Within DFT (PBEsol), CaHfAu<sub>2</sub> (P4/mmm, no. 123) is found to have a lowest optical phonon frequency at Γ (imaginary shown as negative) of 66.15 cm⁻¹. Cs<sub>2</sub>Al<sub>2</sub>SeS<sub>3</sub> (Pm, no. 6) was studied in r2SCAN meta-GGA, where its maximum zone-centre phonon frequency ω<sub>max</sub> of the modelled cell equals 513.4 cm⁻¹ and its enthalpy of mixing ΔH<sub>mix</sub> from the Ama2 end members CsAlS<sub>2</sub> and CsAlSe<sub>2</sub> equals -4.087 meV per atom. Li<sub>2</sub>HfI<sub>6</sub> (R-3, no. 148) was studied in rVV10, where its formation energy equals -1.4 eV atom⁻¹. fluorite-type PtAl2 (Fm-3m) (+1.2% uniaxial strain along [111]) was studied in rev-vdW-DF2, where its density of states within about 0.2 eV of the Fermi energy equals 0.403 states/eV per atom, its mean magnitude of the group velocity on the Fermi surface equals 9.738 10⁵ m/s, its strain-induced change in total energy equals 1.047 meV per atom and its σ (uniaxial, tension positive) equals 1.561 GPa. Within DFT (PBEsol), Ta<sub>10</sub>PdPt (C2/m, no. 12) (remark: doubtful: the cell and its end members may not have kept one structure) is found to have an enthalpy of mixing ΔH<sub>mix</sub> from the Cmmm end members Ta<sub>5</sub>Pd and Ta<sub>5</sub>Pt of -1.530 meV per atom. SrMg2Ag3 (P6/mmm) was studied in HSE06 hybrid DFT, where its density of states within about 0.2 eV of the Fermi energy equals 0.338 states/eV per atom. Within MACE-MPA-0 (machine-learned potential), Sc<sub>2</sub>SeO (R-3m, no. 166) is found to have a formation energy of -2.2 eV atom⁻¹. Measurements on CaAl2Si2O8 (anorthite, P-1) find a density of 2.7 g/cm³ (from specific gravity). Within r2SCAN meta-GGA, CaAl<sub>2</sub>Si<sub>2</sub>O<sub>8</sub> (P-3, no. 147) is found to have a lattice parameter a of 5.110 Å, a lattice parameter c of 7.363 Å, a theoretical density of 2.774 g cm⁻³, an average nearest-neighbor distance of 1.693 Å and a mean separation ⟨d⟩ between silicon and its 4 closest neighbors of 1.626 Å. Within BEEF-vdW, ScLiZnAl (F-43m, no. 216) is found to have a density of states within about 0.2 eV of the Fermi energy of 0.386 states/eV per atom, a mean magnitude of the group velocity on the Fermi surface of 5.687 10⁵ m/s, a direction-averaged ω<sub>p</sub> of 4.526 eV and a (ρλ)_avg over directions of 13.48 10⁻¹⁶ Ω m². Within PET-MAD-S 1.6 (machine-learned potential), NaCaLaCl<sub>6</sub> (P3, no. 143) is found to have an elastic constant C<sub>44</sub> of 24.84 GPa, a polycrystalline Poisson's ratio ν (Hill average) of 0.299, a polycrystalline P-wave velocity of 4.569 km s⁻¹, a polycrystalline shear wave velocity of 2.446 km s⁻¹ and a Θ<sub>D</sub> (elastic) of 282.8 K. Within HSE06 hybrid DFT, RbBiIn<sub>2</sub>I<sub>6</sub> (R3, no. 146) is found to have a volume of 50 Å^3/atom. Within PET-MAD-S 1.6 (machine-learned potential), ZnPtSb (F-43m, no. 216) is found to have an arithmetic mean of the Voigt and Reuss shear moduli of 21.63 GPa, a Young's modulus E in the Hill approximation of 60.53 GPa, an elastic constant C<sub>11</sub> of 120.0 GPa, an elastic constant C<sub>12</sub> of 90.64 GPa, an elastic constant C<sub>44</sub> of 28.02 GPa and a polycrystalline Poisson's ratio ν (Hill average) of 0.400. Sc<sub>2</sub>GaAl<sub>3</sub>N<sub>6</sub> (P3m1, no. 156) was studied in DFT (PBEsol), where its bulk modulus B<sub>0</sub> equals 236 GPa. Within DFT (PBEsol), RbAgF<sub>5</sub> (C2/m, no. 12) is found to have a density of states within about 0.2 eV of the Fermi energy of 0.073 states/eV per atom, an arithmetic mean of the Voigt and Reuss shear moduli of 11.39 GPa, a Young's modulus E in the Hill approximation of 28.49 GPa, a polycrystalline Poisson's ratio ν (Hill average) of 0.250, a polycrystalline P-wave velocity of 2.870 km s⁻¹ and a polycrystalline shear wave velocity of 1.656 km s⁻¹. Within HSEsol, In3Al4SbAs6 (Cm) is found to have a hole eff. mass (directional harmonic avg.) of 0.307 m_e. Within OFR2, Ag2Al2SSe3 (C2) (+3.6% uniaxial strain along [100]) is found to have a volume of 23 Å^3/atom. Within PET-OMAD-S (machine-learned potential), Hf<sub>2</sub>Sn<sub>2</sub>SeS (P4mm, no. 99) is found to have an arithmetic mean of the Voigt and Reuss shear moduli of 48.92 GPa, a Young's modulus E in the Hill approximation of 128.3 GPa, an elastic constant C<sub>11</sub> of 177.8 GPa, an elastic constant C<sub>12</sub> of 102.4 GPa, an elastic constant C<sub>13</sub> of 58.01 GPa and an elastic constant C<sub>33</sub> of 226.3 GPa. Within r2SCAN meta-GGA, CaNi<sub>2</sub>P<sub>2</sub> (I4/mmm, no. 139) is found to have a density of states within about 0.2 eV of the Fermi energy of 0.423 states/eV per atom. Within PBEsol+D3, BiSbS3 (Pmn21) is found to have a calculated E<sub>g</sub> of 1.1 eV. Within HISS, ZrNbAs (I4/mmm, no. 139) is found to have a density of states within about 0.2 eV of the Fermi energy of 0.464 states/eV per atom. Within r2SCAN meta-GGA, V<sub>2</sub>Ti<sub>2</sub>CN (Pm, no. 6) is found to have a ⟨d⟩ from the V site to its 3 NNs of 2.004 Å. Within HSE12s, PdLiIn2 (Fm-3m) is found to have a volume of 18 Å^3/atom. Within r2SCAN meta-GGA, Y2RuNiZn (Imm2) (+1% biaxial strain in the (001) plane) is found to have a lattice parameter a of 4.155 Å, a b lattice parameter of 8.344 Å, a lattice parameter c of 5.559 Å, a theoretical density of 6.944 g cm⁻³, an average nearest-neighbor distance of 2.631 Å and a minimum first-shell distance around Zn of 2.546 Å. Within HSE06 hybrid DFT, FeSi<sub>2</sub> (Fm-3m, no. 225) (+1% biaxial strain in the (111) plane) is found to have a density of states within about 0.2 eV of the Fermi energy of 0.641 states/eV per atom, a mean magnitude of the group velocity on the Fermi surface of 5.534 10⁵ m/s, a strain-induced change in total energy of 0.762 meV per atom and an average in-plane normal stress (+ tensile, − compressive) of 1.065 GPa. double perovskite MgLa<sub>2</sub>GeO<sub>6</sub> (at 20 GPa) was studied in HSE06 hybrid DFT, where its lattice parameter a equals 5.338 Å, its lattice parameter c equals 12.88 Å, its theoretical density equals 7.376 g cm⁻³, its average nearest-neighbor distance equals 1.965 Å, its minimum first-shell distance around La equals 2.402 Å and its largest La–ligand distance in the first coordination shell equals 2.402 Å. Measurements on Li2CoSnS4 (Pc) find a volume of 21.15 Å³/atom (296 K, diffraction). Within DFT (PBEsol), Li2CoSnS4 (I-42m) is found to have a volume of 20 Å^3/atom. Rh<sub>3</sub>Pt<sub>6</sub>Zn<sub>2</sub>Cd (C2/m, no. 12) was studied in r2SCAN meta-GGA, where its density of states within about 0.4 eV of the Fermi energy equals 0.737 states/eV per atom, its maximum zone-centre phonon frequency ω<sub>max</sub> of the modelled cell equals 217.4 cm⁻¹ and its enthalpy of mixing ΔH<sub>mix</sub> from the Cmmm end members RhPt<sub>2</sub>Zn and RhPt<sub>2</sub>Cd equals 5.790 meV per atom. Within r2SCAN meta-GGA, HfSiC<sub>2</sub> (P6<sub>3</sub>mc, no. 186) (at 2.5 GPa) is found to have a relative volume change of -1.380 %. MgSiPAs (I212121) was studied in DFT (PBEsol), where its volume equals 22 Å^3/atom. Sn<sub>3</sub>Ge<sub>2</sub> (Imm2, no. 44) was studied in DFT (PBEsol), where its density of states within about 0.2 eV of the Fermi energy equals 0.106 states/eV per atom, its arithmetic mean of the Voigt and Reuss shear moduli equals 25.71 GPa, its Young's modulus E in the Hill approximation equals 65.68 GPa, its polycrystalline Poisson's ratio ν (Hill average) equals 0.277, its empirically predicted hardness H<sub>V</sub> equals 3.882 GPa and its polycrystalline P-wave velocity equals 3.869 km s⁻¹. Within DFT-LDA, TiMoCu (P4/nmm) (+0.75% biaxial strain in the (100) plane) is found to have a density of states within about 0.2 eV of the Fermi energy of 0.546 states/eV per atom. Within HSE06 hybrid DFT, half-Heusler TiPdGe (-1.5% biaxial strain in the (110) plane) is found to have a calculated E<sub>g</sub> (direct) of 1.943 eV, a strain-induced change in total energy of 6.444 meV per atom and an average in-plane normal stress (+ tensile, − compressive) of -4.245 GPa.